DFT results

Compound & Space group & Case & Theory & Remark & Result & observed \\
\hline
RhGa4 & P-42_1c & (001)-oriented surface, 9.7 Å thick layer & SCAN & - & vacuum work function 4.5 eV & - \\
Pt2Pd & I4/mmm & - & r2SCAN+SOC & - & density of electronic states g(E) within roughly 0.4 eV on either side of the Fermi level 1.413 states/eV per atom & - \\
YTaO4 & Pmn2_1 & (100)-oriented surface, 3.5 Å thick layer & r2SCAN+rVV10 & - & surface energy per unit area 0.9 J/m2 & - \\
BiAs3 & R-3m & (0001) surface, 11.0 Å film & HSE & - & vacuum work function 4.5 eV & - \\
InGa6P3Sb4 & Cm & neutral antisite P on the Ga sublattice (site 3 of 6), periodic cell with 42 atoms & r²SCAN & doubtful: the moment doesn't fit the electron count, so bands are partly filled on this k-mesh & total magnetic moment per cell 0.664 μ_B; highest spin magnetic moment among all atomic sites 0.084 μ_B & - \\
CaCu2GeSe4 & I-42m & (100)-oriented surface, 15.2 Å thick layer & GGA-PBEsol & - & ionisation energy 4.9 eV & - \\
RuRh3 & Pm-3m & - & MACE-MPA-0 (machine-learned potential) & - & E_form 0.0 eV/atom & - \\
MnRuNiAl & F-43m & (110)-oriented surface, 8.2 Å thick layer & HSE & - & density of electronic states g(E) within roughly 0.2 eV on either side of the Fermi level 0.350 states/eV per atom; spin polarization around the Fermi energy 1.50 %; highest spin magnetic moment among all atomic sites 4.233 μ_B & - \\
Hf2ZrS5Te & P1 & - & CAM-B3LYP & doubtful: it includes the strain energy of another functional's geometry & excess enthalpy over a mechanical mixture of R3 Hf3S5Te and R3 Zr3S5Te 0.261 meV per atom & - \\
La3NPBi & P21/m & (110) surface, 7.7 Å film & HSE & - & calculated band-gap energy 0.9 eV & - \\
Ti2Ag3 & I4/mmm & - & PBEsol+DMFT & - & largest paramagnetic-state d-shell local moment at long times 0.660 μ_B; max. instantaneous d moment 1.792 μ_B; quasi-particle mass in units of the bare band mass 1.615 & - \\
MgZnO2 & Pmc21 & (010) surface, 16.8 Å film & GGA-PBEsol & - & ionisation energy 5.2 eV & - \\
CrMn5Fe2 & I4/mmm & neutral vacant Cr site, periodic cell with 32 atoms & r2SCAN+rVV10 & doubtful: the cell may not be fully relaxed & density of electronic states g(E) within roughly 0.4 eV on either side of the Fermi level 0.739 states/eV per atom & - \\
Ba2TiOF6 & Cc & - & GGA-PBEsol & - & lattice parameter a 11.38 Å; lattice parameter b 9.268 Å; unit-cell edge length c 7.193 Å & a = 11.446, b = 9.304, c = 7.252 Å (diffraction structure refinement, on the paper's own axes) \\
La2SeSTe4 & - & neutral vacant La site (next to 4 S, 1 Se and 4 Te) in a sheet, periodic cell with 32 atoms & r²SCAN & - & height difference Δz between the highest and lowest atoms 9.254 Å; average nearest-neighbor outward relaxation at the defect site 0.086 Å; maximum host-atom displacement Δr_max 0.200 Å & - \\
Janus SnSSe & - & isolated sheet, 2-layer slab & r2SCAN+D3(BJ) & doubtful & electron affinity (EA) 5.5 eV & - \\
Hf2Zr3BN4 & C2/m & - & PET-MAD-S 1.6 (machine-learned potential) & - & polycrystalline transverse sound velocity 4.053 km s⁻¹; Debye temperature (elastic) 575.3 K & - \\
Pd5Ag2 & C2/c & (100)-oriented surface, 12.3 Å thick layer & r²SCAN & - & average nearest-neighbor distance 2.720 Å; extent of the slab's atomic coordinates along the surface normal 11.22 Å; shortest interatomic distance 2.683 Å & - \\
BaCoAuP & P4/nmm & (100)-oriented surface, 5.7 Å thick layer & GGA-PBEsol & - & highest spin magnetic moment among all atomic sites 0.000 μ_B & - \\
orthorhombic BeSiN2 & - & substitutional Ag on the Si site, 1/8 substitution & PET-OMat-S (machine-learned potential) & - & energy of substitution 9.9 eV & - \\
CoGa4Al & I4/mcm & substitutional Sn on the Al site, 1/4 substitution & r²SCAN & - & lattice parameter a 6.320 Å; unit-cell edge length c 9.497 Å; ⟨d_NN⟩ (dopant site, 2-fold coordination) 2.441 Å; change in average atomic volume 3.049 % & - \\
MgHfNiZn & F-43m & (110)-oriented surface, 6.7 Å thick layer & vdW-DF-cx & - & density of electronic states g(E) within roughly 0.2 eV on either side of the Fermi level 0.780 states/eV per atom & - \\
BaGeP2 & I-42d & neutral antisite Ge on the P sublattice, 32-atom supercell, referenced to the pure elements & r²SCAN & - & defect formation energy 1.5 eV & - \\
ZrInSb2 & Amm2 & (010)-oriented surface, 5.9 Å thick layer & r²SCAN & - & calculated band-gap energy 0.0 eV & - \\
Sc2Te3 & P2_1/m & - & revTPSS & - & calculated E_g (direct) 0.457 eV & - \\
Sb4AsPTeS3 & Cm & - & rev-vdW-DF2 & - & excess enthalpy over a mechanical mixture of Cm Sb4As2TeS3 and Cm Sb4P2TeS3 5.818 meV per atom & - \\
GaAl5As3Sb3 & Pm & neutral vacant Sb site (site 3 of 3), periodic cell with 24 atoms & r²SCAN & doubtful & total magnetic moment per cell 0.334 μ_B; highest spin magnetic moment among all atomic sites 0.050 μ_B & - \\
HgZnSSe & R3m & (11-20)-oriented surface, 4.0 Å thick layer & HSE & - & ionisation energy 6.4 eV & - \\
Zr5AlPb2 & C2/c & substitutional Ge on the Al site, 1/4 substitution & GGA-PBEsol & - & density of electronic states g(E) within roughly 0.4 eV on either side of the Fermi level 0.915 states/eV per atom & - \\
TiTaNi2Si2 & Amm2 & - & GGA-PBEsol & without LO-TO splitting & top zone-centre optical mode 418 1/cm & - \\
Hf2AlN MAX phase & - & - & r2SCAN+SOC & doubtful: it includes the strain energy of another functional's geometry & E_form -1.2 eV/atom & - \\
Pt5S8Se2 & P-3m1 & - & r2SCAN+D3(BJ) & - & lattice parameter a 3.583 Å; unit-cell edge length c 25.71 Å & - \\